Calculated properties

Compound	Symmetry	System	Method	Remark	Result	observed
triclinic copper(II) tungstate	-	-	HSE06	-	maximum local magnetic moment 0.77 μ_B; net magnetization 0.00 T; energetic preference for ferromagnetism over the lowest-lying alternative ordering -6 meV per magnetic atom	ordered moment = 0.67 μB (for Cu)
MgZnGa₂Al₂Te₂Se₆	C2	-	r²SCAN+rVV10	-	ρ_calc 4.61 g/cm3; decomposition energy ΔEd (compound minus competing phases) 51 meV per atom; cohesive energy of the solid 3.56 eV/atom	-
Mg₃Zn₁₅Ge₂F₄₀	P1	-	HSE06	-	formation enthalpy -2.6 eV/atom	-
Zr₂N	I4₁/amd	-	PBEsol	-	ρ_calc 6.80 g/cm3; decomposition energy ΔEd (compound minus competing phases) -30 meV per atom; electronic DOS g(EF) 0.41 per eV per atom	-
B₁₁C₃N₁₀	P-6m2	-	HSE06	-	computed band gap 1.6 eV	-
CaSmPt₂	Amm2	-	r2SCAN	-	bulk modulus K 87 GPa	-
Pb3Pt2Sn3O16	P2	-	HSEsol	-	formation enthalpy -1.1 eV/atom	-
GeNb₂Te₄	P2₁/c	neutral germanium vacancy (V_Ge)	r²SCAN+rVV10	-	ΔM_tot per vacancy 0.00 μ_B	-
NaLi₃S₂	P2₁/m	-	r2SCAN	-	formation enthalpy -1.4 eV/atom	-
YNi₄Si	Cmmm	(110) surface plane	r2SCAN	on the YNi side of (110), with the saddle 0.35 eV below the gas	r2SCAN activation energy for NH₃ dissociation from the gas phase 0.00 eV	-
Ba₂MgMoO₆	Fm-3m	-	r2SCAN	-	total magnetic moment per atom 0.0 Bohr magnetons per atom	-
CsNb3O6	Cm	-	r²SCAN+rVV10	-	formation enthalpy -2.6 eV/atom	-
NaLiHfZr₃N₆	P3₁12	-	r2SCAN	-	formation enthalpy -1.6 eV/atom	-
LaHoSiO₄Te	Pbcm	-	r2SCAN	-	ρ_calc 6.98 g/cm3	-
CsMoSb	P6₃/m	-	r²SCAN+rVV10	-	cell volume per atom 35 A^3/atom	-
Cd₃ZnTe₄	P3m1	hydrogen interstitial defect (Hᵢ)	the study of a defect in HSE06 (with r²SCAN+rVV10's lattice and size correction)	-	HSE06 donor ionization energy 0.66 eV; HSE06 defect acceptor level above the VBM 0.97 eV; deepest defect level from the nearest band edge (HSE06) 0.66 eV; HSE06 defect formation energy of interstitial hydrogen in the +1 charge state (Fermi level at the VBM, H₂ gas reservoir) 1.16 eV	-